Simulation summary

Formula	Symmetry	System	Functional	Result	observed
CH3SiNO	Pnma	+2% biaxial strain in the (001) plane, other dimensions held	HSE06+D3	calculated min. direct gap 7.209 eV; strain energy per atom 0.202 meV/atom; mean in-plane stress (negative in compression) 0.278 GPa	-
beryllium mercury zinc selenide (BeHgZn2Se4)	R3m, rhombohedral	uniaxial [0001] strain of +3%	HSEsol	calculated min. direct gap 0.972 eV	-
tin oxide (SnO2)	I4/m, tetragonal	with the lattice vectors of PbO2	HSE06	calculated min. direct gap 2.524 eV	unstrained SnO2 (P42/mnm): band gap = 3.5 eV (approximate)
Al4SiC4	P63mc, hexagonal	-	PBEsol	calculated min. direct gap 1.698 eV	smallest direct gap = 3.2 eV (hexagonal wurtzite-type Al4SiC4, phase modulated spectroscopic ellipsometry)
magnesium mercury selenide (MgHg3Se4)	Pc, monoclinic	-	HSE12s	calculated min. direct gap 0.714 eV	-
GaSiP	R3m, rhombohedral	-	OFR2	calculated min. direct gap 1.434 eV	-
C2N2Te3	Pnma, orthorhombic	-	evGW0@PBEsol	calculated min. direct gap 3.033 eV	-
chalcopyrite CuAlS2	-	-	HSE06	calculated min. direct gap 3.185 eV; optical transition energy (median) 7.863 eV	band gap = 3.49 eV (chalcopyrite, direct)
CsAlSe2	Immm	at 8 GPa	HSE06	calculated min. direct gap 3.844 eV	-
AlHfTaO6	P42nm	on the lattice of AlGeTaO6	evGW@r²SCAN	calculated min. direct gap 5.323 eV	-
CuAlSiTe4	I-4, tetragonal	(001) biaxial strain, ε = -1%	M06-HF	calculated min. direct gap 6.906 eV	-
yttrium gallium oxide (Y3GaO6)	Cmc21, orthorhombic	2.5 GPa	DD-RSH-CAM	calculated min. direct gap 6.906 eV; optical transition energy (median) 12.44 eV	Y3GaO6 (Cmc21) at ambient pressure: band gap = 5.49 eV (powder, UV-visible absorption)
gallium aluminum antimonide (GaAl4Sb5)	I-4m2, tetragonal	-	HSE06	calculated min. direct gap 1.522 eV; GH 33.43 GPa; modulus of elasticity (Hill average) 83.56 GPa; second-order elastic constant C11 105.9 GPa; second-order elastic constant C12 21.39 GPa; second-order elastic constant C13 39.73 GPa	Al0.8Ga0.2Sb (alloy, F-43m): band gap = 1.49 eV (300 K, cast ingot, p-type 8.6e17 to 2.8e18 cm-3, optical)
C18H12N4	P-1, triclinic	(001) biaxial strain, ε = +3%	HSE06+D3	calculated min. direct gap 2.453 eV	-
BeMg3S2Te2	R3m, rhombohedral	-	HSE06	calculated min. direct gap 2.352 eV	-
W3Se2Te4	P-6m2, hexagonal	(0001) biaxial strain, ε = +2%	N12-SX	calculated min. direct gap 0.440 eV	-